Computed values

## Pd (space group Fm-3m), at 2.5 GPa
EAM (force field) results
mean atomic volume: 14.5 Å³ per atom
measured: Pd (Fm-3m) at ambient pressure: volume 14.75 Å³/atom (diffraction)

## CuCo (space group P-6m2)
MACE-MPA-0 (machine-learned potential) results
elastic stiffness c44: 46.98 GPa
polycrystalline Poisson's ratio ν (Hill average): 0.337
polycrystalline P-wave velocity: 5.210 km/s
polycrystalline transverse sound velocity: 2.581 km/s
θD^el: 382.8 K

## HfPtS₄ (space group #10), (100) biaxial strain, ε = +1%
PBE+D3(BJ) results
calculated lowest direct band-gap energy E_dir: 0.910 eV

## SnGe₂Te₃ (space group #8), (100) biaxial strain, ε = -3%
PBE results
unit cell dimension a: 19.29 angstrom
b: 4.188 angstrom
c-axis lattice parameter: 4.377 angstrom
mass density: 6.201 g/cm3
mean nearest-neighbour distance: 2.865 angstrom
minimum first-shell distance around Te: 2.806 angstrom

## Sc₃Ga₂N₅ (space group #166)
PET-OMat-S (machine-learned potential) results
mean atomic volume: 10.8 Å³ per atom

## K2AgFeF6 (space group Fm-3m), +2% uniaxial strain along [111]
r2SCAN results
remark: not the ground state
calculated band gap Eg: 1.19 eV

## Zr₂TiNiSi₄ (space group #6), -2% uniaxial strain parallel to [010]
r2SCAN results
D(E) averaged from about 0.2 eV below to about 0.2 eV above EF: 0.453 states/eV per atom
E(ε) − E(0): 3.838 meV/atom
σ (uniaxial, tension positive): -3.836 GPa

## Au₃CuSn₄ (space group #10), -1.5% uniaxial strain parallel to [001]
PET-OMat-S (machine-learned potential) results
mean atomic volume: 22.7 Å³ per atom

## Li₂SnF₆ (space group #162), -0.5% uniaxial strain parallel to [11-20]
PBE results
E(ε) − E(0): 0.051 meV/atom
σ (uniaxial, tension positive): -0.368 GPa

## Ge₄C (space group #12)
LDA results
D(E) averaged from about 0.2 eV below to about 0.2 eV above EF: 0.046 states/eV per atom
VRH shear modulus G: 74.95 GPa
Hill-averaged Young's modulus: 180.2 GPa

## KAuZrS₃ (space group #63)
PBE results
harmonic average of the effective mass of holes over crystal directions: 0.623 m_0

## ZrTaVSi₆ (space group #3), -0.75% uniaxial strain parallel to [010]
PET-MAD-S 1.6 (machine-learned potential) results
mean atomic volume: 14.3 Å³ per atom

## Mo₃FeN₄ (space group #10)
RPBE results
remark: doubtful: it includes the strain energy of another functional's geometry
ΔEf: -0.32 eV/atom

## Hg₅Se₄Te (space group #119)
PBEsol results
remark: without LO-TO splitting
highest optical phonon frequency at Γ: 164 cm⁻¹

## MgSiN2 (space group P3m1)
LDA results
calculated band gap Eg: 1.41 eV
measured: MgSiN2 (wurtzite-type superstructure, orthorhombic, Pna21): band gap 5.6 eV (powder, X-ray absorption and emission spectroscopy)

## Gd₅Ir₂Zn₄ (space group #55)
PBE+U results
unit cell dimension a: 7.762 angstrom
b: 17.30 angstrom
c-axis lattice parameter: 3.721 angstrom

## Zr₂Ti₂NbN₅ (space group #71), (100) biaxial strain, ε = +3%
r2SCAN results
unit cell dimension a: 3.066 angstrom
b: 4.574 angstrom
c-axis lattice parameter: 16.10 angstrom
mass density: 6.489 g/cm3
mean nearest-neighbour distance: 2.197 angstrom
minimum first-shell distance around Zr: 2.227 angstrom

## Pb₂SSe (space group #123), (110) biaxial strain, ε = -2.4%
HSE06 results
calculated band gap Eg: 0.23 eV
measured: unstrained PbS0.5Se0.5 (alloy, Fm-3m): band gap 0.33 eV (300 K)

## Cs₂SnClI₅ (space group #107), external pressure of 1 GPa
PET-OMat-S (machine-learned potential) results
remark: without LO-TO splitting
highest optical phonon frequency at Γ: 246 cm⁻¹

## InB₅N₆ (space group #8)
rev-vdW-DF2 results
remark: doubtful: it includes the strain energy of another functional's geometry
ΔEf: -0.79 eV/atom

## LuIn₂GaO₆ (space group #146)
MACE-MPA-0 (machine-learned potential) results
remark: without LO-TO splitting
highest optical phonon frequency at Γ: 590 cm⁻¹

## Zr2CTe (space group P63/mmc)
SevenNet-0 (machine-learned potential) results
elastic stiffness c44: 72.01 GPa
polycrystalline Poisson's ratio ν (Hill average): 0.276
polycrystalline P-wave velocity: 5.436 km/s
polycrystalline transverse sound velocity: 3.025 km/s
θD^el: 379.3 K

## FeNiB₂ (space group #13)
MACE-MPA-0 (machine-learned potential) results
ΔE relative to the I-4m2 configuration: 5.623 meV/atom

## CrGeO₄ (space group #65)
revPBE results
largest local spin magnetic moment μ_spin: 2.076 Bohr magnetons